compound; space group; case; method; result; expt.
zinc-blende MgSe; F-43m; -1.5% biaxial strain in the (001) plane; RS-DDH; calculated minimum direct band gap 4.197 eV; unstrained MgSe (zincblende, F-43m): band gap 4.0 eV
GaIn₃P₂Sb₂; #8; -; PBEsol; bulk elastic modulus 55 GPa; -
As₇Ga₃In₄; #160; -; r²SCAN; V/N 26.0 Å^3/atom; -
B19 IrMo; -; under biaxial strain of +2% in the (001) plane; HSE06; V/N 14.9 Å^3/atom; unstrained IrMo (Pmma): volume 14.64 Å³/atom (diffraction)